Simulation summary

Sr3Sc4O9 (No. 146); HSE06; calculated direct band gap 5.11 eV; calculated band gap including spin-orbit coupling 5.07 eV
Rb3YO3 (C2/m), (001) surface; r²SCAN; surface energy per unit area 0.34 J m⁻²
NbVCo (Amm2); r²SCAN; largest atom-resolved magnetic moment 1.48 Bohr magnetons; saturation magnetic polarisation J_s 0.00 T; magnitude of the spin polarisation P at the Fermi energy 0.00 %; energy advantage of parallel spin alignment over the best alternative arrangement -10 meV per magnetic atom
HgGaSbTe (No. 160); derived from HSE06, and from the study of doping limits (r2SCAN, against HSE06's band edges); doping-limit window width 0.37 eV
Ta3Al (Cmcm), (010) surface; LDA; work function 5.01 eV
Cs2(OH)Cl (No. 11); r2SCAN+rVV10; net spin moment 0.00 μB/atom
YSeCl (No. 59); PBEsol ΔSCF, scaled to measurement; estimated energy of the first Ce³⁺ 4f–5d absorption band 3.27 eV
Ni12Pd12Si24C (No. 6), no spin; r²SCAN; calculated bandgap energy 0.00 eV
Cd3Te2Se (Cmc21); r2SCAN+rVV10; net spin moment 0.00 μB/atom
Zr16SnSi7 (No. 97); r²SCAN; net spin moment 0.00 μB/atom
Ti3MoC3(010) (No. 63); PBEsol; surface energy per unit area 1.85 J m⁻²
ErFe2Si2(001) (No. 139); r²SCAN; work function 2.68 eV